First-principles data

In₄B₄As₃Bi₅ in Pmm2, at the lattice parameters of In₄B₄As₃Sb₅
functional: DFT (PBEsol)
near-Fermi-level density of states (DOS, window half-width ≈ 0.4 eV): 0.261 states/eV per atom

MnFe₂ in C2/m, -0.75% uniaxial strain parallel to [100]
functional: vdW-DF-cx
remark: doubtful
near-Fermi-level density of states (DOS, window half-width ≈ 0.4 eV): 1.237 states/eV per atom
largest on-site spin moment: 1.355 Bohr magnetons

IrNi₃Si₈ in R3̄m
functional: MACE-MPA-0 (machine-learned potential)
K_0: 164 GPa

ordered SnSe₁.₂₅S₀.₇₅ in Cm, (010) in-plane biaxial strain of +2%
functional: HSE06@PBE
calculated lowest direct band-gap energy E_dir: 0.990 eV

HfZr2TaSe8 in C2/m, +2.4% shear strain between [001] and [010]
functional: r²SCAN+D3(BJ)
mean distance to the closest neighbouring atom: 2.642 Å
shortest Zr–neighbor distance in the first coordination shell: 2.663 Å
maximum distance from Zr to its first-shell neighbors: 2.680 Å

ordered Ga₀.₂Al₀.₈As in R3m, (0001) in-plane biaxial strain of +1.2%
functional: DFT (PBE)
a-axis length: 4.106 Å
c: 49.35 Å
ρ_calc: 3.817 g/cc
mean distance to the closest neighbouring atom: 2.486 Å
shortest As–neighbor distance in the first coordination shell: 2.480 Å
maximum distance from As to its first-shell neighbors: 2.509 Å

ordered In₀.₂₅Ga₀.₇₅N in Pm, -2% uniaxial strain parallel to [010]
functional: DFT-LDA
hole effective mass m_h* harmonically averaged over directions: 0.281 m₀

B₆Sb₅N in P31m
functional: MACE-MPA-0+D3(BJ) (machine-learned potential)
G_Hill: 46.79 GPa
VRH-averaged elastic modulus E: 123.6 GPa
C11: 174.8 GPa
C12: 82.10 GPa
C13: 76.35 GPa
C33: 218.0 GPa

Hf₃TiS₃Se₅ in P3m1
functional: vdW-DF-C09
near-Fermi-level density of states (DOS, window half-width ≈ 0.4 eV): 0.134 states/eV per atom

MgSnO2 in P4/nmm
functional: rev-vdW-DF2
E_form: -1.99 eV atom⁻¹

Al3Ti3C4 in P3m1
functional: DFT-LDA
near-Fermi-level density of states (DOS, window half-width ≈ 0.2 eV): 0.531 states/eV per atom

CuInSn₂ in P6̄m2
functional: MACE-MPA-0 (machine-learned potential)
remark: without LO-TO splitting
highest-frequency Γ mode without LO–TO splitting: 151 cm-1

CrAlHfN₃ in I4mm
functional: DFT (PBEsol)
near-Fermi-level density of states (DOS, window half-width ≈ 0.2 eV): 0.173 states/eV per atom
spin polarization near E_F: -40.11 %
largest on-site spin moment: 2.327 Bohr magnetons

In2GaAlSb4 in Pm
functional: DFT (PBEsol)
remark: without LO-TO splitting
highest-frequency Γ mode without LO–TO splitting: 310 cm-1

Ga2AlP3 in P3m1
functional: PET-OMat-S (machine-learned potential)
remark: without LO-TO splitting
highest-frequency Γ mode without LO–TO splitting: 431 cm-1

γ-cobalt orthosilicate, (110) in-plane biaxial strain of +1.6%
functional: rigid-ion Morse (force field)
volume: 9.9 A^3/atom
lab value: unstrained Co2SiO4 (Pnma): volume = 10.51 Å³/atom (55 K, diffraction)

Ta₅NbC₃ in Cm
functional: DFT (r2SCAN)
near-Fermi-level density of states (DOS, window half-width ≈ 0.2 eV): 0.228 states/eV per atom

Al3GaP4 in P-43m, +0.8% biaxial strain in the (111) plane
functional: GFN1-xTB (tight binding)
strain energy: 1.136 meV per atom
average of the two in-plane principal stresses (tension taken as positive): 1.102 GPa

LaBiGa₂O₆ in R3
functional: DFT (PBE)
hole effective mass m_h* harmonically averaged over directions: 1.808 m₀
G_Hill: 63.93 GPa
VRH-averaged elastic modulus E: 164.3 GPa
C11: 252.5 GPa
C12: 119.6 GPa

NiAl (nickel monoaluminide) in C2/m
functional: LDA (VWN)
near-Fermi-level density of states (DOS, window half-width ≈ 0.2 eV): 0.514 states/eV per atom

YSc₄N₅ in I4/m
functional: DFT (r2SCAN)
E_form: -2.11 eV atom⁻¹

Zr2Nb3N5 in P-6m2
functional: DFT-LDA
volume: 11.0 A^3/atom

Eu3CeO4 in Amm2, at 15 GPa
functional: DFT (PBE)
total density of states (TDOS) at E_F: 0.661 states/eV per atom
spin polarization near E_F: 90.52 %
largest on-site spin moment: 6.370 Bohr magnetons

MoSeTe in R3m, +1% biaxial strain in the (0001) plane
functional: GLLB-SC
calculated lowest direct band-gap energy E_dir: 1.494 eV

CuI in R3m
functional: optB88-vdW
calculated lowest direct band-gap energy E_dir: 1.125 eV
lab value: CuI (zincblende, F-43m): band gap = 3.1 eV

ordered CoSe₀.₅S₀.₅ in P6̄m2
functional: DFT (PBE)
volume: 13.6 A^3/atom

AlB₃P₄ in P4̄3m, +1% uniaxial strain parallel to [111]
functional: DFT (PBEsol)
a-axis length: 4.795 Å
ρ_calc: 2.761 g/cc
mean distance to the closest neighbouring atom: 2.051 Å
shortest P–neighbor distance in the first coordination shell: 2.024 Å
maximum distance from P to its first-shell neighbors: 2.238 Å

ordered AlP₀.₅As₀.₅ in R3m, (112̄0) in-plane biaxial strain of +2.25%
functional: DFT (PBEsol)
remark: without LO-TO splitting
highest-frequency Γ mode without LO–TO splitting: 400 cm-1

omega-titanium, under an applied pressure of 6 GPa
functional: DFT (PBE)
c-axis resistivity–mean free path product: 14.09 10⁻¹⁶ Ω m²

NbZr₃O₈ in P4̄m2, ε_biax = -3% in the (001) plane, all other strains zero
functional: DFT (PBEsol)
remark: doubtful
near-Fermi-level density of states (DOS, window half-width ≈ 0.4 eV): 0.269 states/eV per atom
strain energy: 41.43 meV per atom

LaOs₄Sb₁₂ in Im3̄, under an applied pressure of 2 GPa
functional: PET-OMAD-S (machine-learned potential)
volume: 23.2 A^3/atom

PbSiN₂ in P3m1, (0001) in-plane biaxial strain of -1%
functional: PBE+D3(BJ)
strain component in the direction normal to (0001): 0.045 %